Simulation summary

Cs$_{2}$Rh$_{2}$NiS$_{4}$ (space group Cm) was studied in PET-OMat-S (machine-learned potential), where its aggregate shear-wave velocity V$_{S}$ equals 1.110 km s⁻¹ and its Debye temperature from elastic constants equals 125.8 K.
Within LDA, C$_{4}$H$_{12}$Br$_{6}$O$_{4}$Ta$_{2}$ (space group P$\bar{1}$) (remark: doubtful) is found to have a hole conductivity effective mass (directional harmonic mean) of 5.927 m₀.
Within r²SCAN, A15 V$_{3}$Au (space group Pm$\bar{3}$n) (+1% uniaxial strain along [001]) is found to have a density of 10.16 g/cm³, a mean nearest-neighbour (NN) spacing of 2.489 Å, a shortest bond length from Au to its first coordination sphere of 2.706 Å, a distance from Au to its farthest first-shell neighbor of 2.725 Å and an average strain perpendicular to the loading direction of -0.226 %.
ScVO$_{3}$ (space group Pnma) (-0.5% uniaxial strain along [010]) was studied in GGA-PBEsol, where its magnetization M equals 0.40 μ_B/atom.
Within r²SCAN, Co (space group Pm$\bar{3}$n) is found to have a density of 8.956 g/cm³, a mean nearest-neighbour (NN) spacing of 2.284 Å, a lattice parameter a of 4.438 Å and a mean distance between the Co site and its first-shell neighbors of 2.557 Å. Measurements on Co (α) find a density of 8.9 g/cm³ (293 K).
Within r²SCAN, MgSiN$_{2}$ (space group Cm) is found to have a calculated E$_{g}$^dir of 3.053 eV. Measurements on MgSiN2 (Pna21) find a smallest direct gap of 6.35 eV (film, optical transmittance).
Within r²SCAN, C$_{2}$H$_{9}$N$_{5}$S$_{7}$ (space group P$\bar{1}$) (remark: doubtful) is found to have a mean clamped-ion dielectric constant of 4.646 and a direction-averaged n(0) of 2.155.
Within BEEF-vdW, Zr4VN5 (space group R-3m) is found to have a calculated energy band gap of 0.00 eV.
Within GGA-PBEsol, PbGe$_{2}$Se$_{2}$Te (space group P3m1) is found to have a volume per atom of 25.3 Å³ per atom.
Within PET-MAD-S 1.6 (machine-learned potential), Hg2SnS2Te (space group P3m1) (remark: without LO-TO splitting) is found to have a highest phonon wavenumber at q = 0 (without LO–TO splitting) of 198 cm⁻¹.
Within TPSS, Ti$_{4}$Ag$_{3}$Au$_{5}$ (space group Imm2) (remark: doubtful: it includes the strain energy of another functional's geometry) is found to have an enthalpy of formation of -0.20 eV per atom.
Within HSE, Ni$_{3}$Ag$_{2}$PtCu$_{9}$ (space group Cm) (remark: doubtful: it includes the strain energy of another functional's geometry) is found to have an enthalpy of formation of 0.05 eV per atom.
Within r2SCAN+D3(BJ), SnCuO2 (space group P21/m) (remark: doubtful: it includes the strain energy of another functional's geometry) is found to have an enthalpy of formation of -1.02 eV per atom.
Within r²SCAN, RbUO$_{3}$Cl (space group P2$_{1}$/m) (+2% uniaxial strain along [100]) is found to have a distance from Rb to its farthest first-shell neighbor of 3.686 Å and an average strain perpendicular to the loading direction of -0.496 %.
MnPd2 (space group Cmcm) was studied in GGA-PBEsol (remark: not the ground state), where its DOS within ~0.2 eV of E$_{F}$ equals 0.659 states/eV per atom, its spin polarisation in the vicinity of the Fermi level equals 6.19 %, its shear modulus (VRH average) equals 42.35 GPa, its aggregate Young's modulus Y (VRH) equals 117.0 GPa, its largest atomic spin magnetic moment equals 3.907 μB and its Voigt-Reuss-Hill Poisson ratio ν$_{VRH}$ equals 0.382. In the lab, MnPd2 (orthorhombic, Pnma) shows an ordered moment of 4 μB (powder, for Mn, sample with 32 at% Mn, neutron diffraction).
Pt$_{5}$ZnP (space group P4/mmm) (at 2.5 GPa) was studied in revTPSS, where its calculated energy band gap equals 0.00 eV.
Within r²SCAN, Nb$_{2}$CrMn$_{3}$Ir$_{6}$ (space group C2/m) (remark: doubtful: it relaxed to a cell whose proportions differ from the given one's by over 8%) is found to have a DOS within ~0.4 eV of E$_{F}$ of 0.704 states/eV per atom, a spin polarisation in the vicinity of the Fermi level of 30.98 % and a largest atomic spin magnetic moment of 3.818 μB.
CuScSeTe (space group R3m) (on the lattice of CuGaSeTe) was studied in WC (remark: doubtful: the gap is so narrow that the bands may be crossed or inverted), where its calculated energy band gap equals 0.02 eV.
Within r2SCAN+D3(BJ), V$_{2}$Pt$_{3}$S$_{4}$Se$_{6}$ (space group P3m1) is found to have a magnetization M of 0.16 μ_B/atom.
Cd$_{3}$BeS$_{2}$Te$_{2}$ (space group Pm) (+1.5% biaxial strain in the (001) plane) was studied in GGA-PBEsol, where its CBM effective mass equals 0.11 m₀.
Ti$_{5}$Co$_{4}$Ag (space group P4/mmm) was studied in EAM (force field) (remark: doubtful: it relaxed to a cell whose proportions differ from the given one's by over 8%), where its incompressibility equals 129 GPa.
NbNi2Cu3Al2 (space group P3m1) was studied in SevenNet-0 (machine-learned potential), where its stiffness matrix element C44 equals 26.69 GPa, its Voigt-Reuss-Hill Poisson ratio ν$_{VRH}$ equals 0.424, its longitudinal wave speed c$_{L}$ in a polycrystal equals 5.079 km s⁻¹, its aggregate shear-wave velocity V$_{S}$ equals 1.842 km s⁻¹ and its Debye temperature from elastic constants equals 261.7 K.
Within rev-vdW-DF2, POI3 (space group Pmn21) (+0.5% uniaxial strain along [001]) is found to have an E(ε) − E(0) of -0.007 meV atom⁻¹ and a uniaxial stress (tension positive) of 0.036 GPa.
Within GGA-PBEsol, Sr$_{2}$ZrSnO$_{6}$ (space group P4/mmm) is found to have a median of the optical transition energies of 8.113 eV.